Calculated properties

HISS run on Pt3Ge2 (space group Cmcm, no. 63) finished: atomic volume = 15.8 Å³ per atom; vs expt.: Pt3Ge2 (Pnma): volume 15.83 Å³/atom (diffraction)
MS-B86bl run on Hg3SeTe2 (space group Imm2, no. 44) finished: atomic volume = 33.5 Å³ per atom
DFT (LDA) run on ordered Sn0.2Ge0.4Si0.4 (space group Imm2, no. 44) finished: atomic volume = 22.9 Å³ per atom
DFT (r2SCAN) run on Ni2CuAl3 (space group P-3m1, no. 164) finished: atomic volume = 12.1 Å³ per atom
DFT (PBEsol) run on CaCuF6 (space group R-3, no. 148), (0001) plane strained biaxially by -0.8% finished: atomic volume = 13.0 Å³ per atom
hybrid DFT (HSE06) run on Ba2PdGa (space group R3m, no. 160) finished: atomic volume = 39.5 Å³ per atom
vdW-DF2 run on BaAlAuGa2 (space group Imm2, no. 44) finished: atomic volume = 25.9 Å³ per atom
hybrid DFT (HSE06) run on SrPb4Se4S (space group Immm, no. 71) finished: atomic volume = 29.1 Å³ per atom
hybrid DFT (HSE06) run on CaLaPd2As2 (space group P-3m1, no. 164), under uniaxial strain of +1.2% in the [11-20] direction finished: atomic volume = 21.9 Å³ per atom
hybrid DFT (HSE06) run on ordered In0.25Al0.75Sb (space group Cm, no. 8) finished: atomic volume = 30.7 Å³ per atom
HISS run on MnRh2Al3 (space group P4/mmm, no. 123), (001) plane strained biaxially by +1.5% finished: atomic volume = 13.9 Å³ per atom
hybrid DFT (HSE06) run on BeCu2Cl4 (space group I-42m) finished: atomic volume = 21.1 Å³ per atom
DFT (PBEsol) run on Cd2HgZn2Te5 (space group R3m) finished: atomic volume = 31.7 Å³ per atom
PET-OMat-S (machine-learned potential) run on FePtNi (space group I4mm), +1.6% biaxial strain in the (110) plane finished: atomic volume = 13.1 Å³ per atom
SevenNet-0+D3(BJ) (machine-learned potential) run on rhombohedral KNbO3, (0001) plane strained biaxially by -1% finished: atomic volume = 13.2 Å³ per atom; vs expt.: unstrained KNbO3 (P4mm): volume 12.98 Å³/atom (diffraction)
DFT (PBEsol) run on TiW4 (space group I4/m, no. 87) finished: atomic volume = 15.6 Å³ per atom